DFT results

BeO (space group Pnma) by r²SCAN+rVV10 => V/N 7.0 Å3/atom [experiment: BeO (P63mc): volume 6.90 Å³/atom (diffraction)]